WC-type zirconium monotelluride, -1.5% strain applied along the [11-20] axis | CHGNet 0.3.0 (machine-learned potential) (remark: doubtful: it relaxed to a cell whose proportions differ from the given one's by over 8%) | cell volume per atom 24 Å^3/atom; vs observed: unstrained ZrTe (P-6m2): volume 23.68 Å³/atom (diffraction)